First-principles data

Crystal & Symmetry & experimental value & Theory & Result \\
\hline
Zr4CoP & P4/mcc & - & r2SCAN+rVV10 & solar absorptance of a flat surface 40 %; plasmonic figure of merit −ε′/ε″ at 633 nm 0.03; optical reflectivity at a wavelength of 633 nm 55 % \\
TlAgTe & Pnma & volume 27.63 Å³/atom (diffraction) & r2SCAN+rVV10 & V/N 27.7 Å³ per atom \\
LiTiNi$_{2}$ & Fm$\bar{3}$m & - & DFT (PBEsol) & E$_{form}$ -0.20 eV atom⁻¹ \\
L12 YPt3 & Pm-3m & formation enthalpy -348 kJ/mol, or -0.901 eV per atom (give or take 0.021, by direct synthesis calorimetry) & r2SCAN+rVV10 & E$_{form}$ -1.05 eV atom⁻¹ \\
NaTmTl$_{4}$Pb$_{2}$ & I4/mmm & - & r2SCAN meta-GGA & E$_{form}$ -0.18 eV atom⁻¹ \\
NaLiSO$_{4}$ & Cmcm & - & a learned potential, harmonic, on a structure that the potential relaxed and DFT didn't & wavenumber of the lowest-lying q = 0 optical phonon computed with an ML potential (negative for an unstable mode) -100 cm⁻¹; highest Γ-point phonon frequency without LO-TO splitting (machine-learning potential) 1227 cm⁻¹; lowest cell-doubling zone-boundary phonon frequency (MLIP, imaginary modes shown as negative) -101 cm⁻¹; frequency of the most unstable phonon mode with a machine-learned interatomic potential (negative, or 0 if all modes are stable) -101 cm⁻¹; maximum phonon frequency (machine-learning potential) 1264 cm⁻¹ \\
Li$_{2}$SeCl$_{6}$ & P$\bar{3}$1m & - & r2SCAN meta-GGA & magnetization M 0.00 Bohr magnetons per atom \\
LaRh$_{4}$Al$_{6}$ & P$\bar{6}$m2 & - & isotropic Eliashberg theory in PBEsol & isotropic Eliashberg T$_{c}$ 0.3 K \\
BaSrTi$_{2}$O$_{6}$ & Cm & Ba0.5Sr0.5TiO3 (alloy, Pm-3m): refractive index 2.45 (film, at 470 nm, 298 K) & HSE06, of the electrons alone, at long wavelengths & refractive index 2.198; optical birefringence 0.072 \\
ThCr2B6 & Immm & - & phonons alone in r2SCAN, at 300 K & mean free path of conduction electrons at room temperature with the r2SCAN meta-GGA 11.8 nm \\
Ba3SrIr2 & P-3m1 & - & r2SCAN meta-GGA & solar absorptance of a flat surface 63 %; light transmittance τ$_{v}$ of a layer of thickness 200 nm under daylight illumination 0.0 % \\
Hf$_{2}$BN & R3m & - & PBEsol, quasi-harmonic to first order & mean linear thermal expansivity at room temperature calculated with the PBEsol functional 5.9 ×10⁻⁶ K⁻¹; mean linear CTE (300–1000 K, PBEsol) 7.1 ×10⁻⁶ K⁻¹; Grüneisen γ (PBEsol, 300 K) 1.51 \\
Bi$_{2}$Te$_{3}$ & R3m & Bi2Te3 (rhombohedral): band gap 0.15 eV (approximate) & HSE06+D3 & calculated E$_{g}$ 0.51 eV \\
Ru2AlB2 & Cmmm & - & r2SCAN meta-GGA & magnetization M 0.00 Bohr magnetons per atom \\
BaAg$_{2}$Te$_{2}$ & P$\bar{3}$m1 & - & r2SCAN+rVV10 & magnetization M 0.00 Bohr magnetons per atom \\
MgGa2As2S4 & R-3m & - & optB86b-vdW & E$_{form}$ -0.74 eV atom⁻¹ \\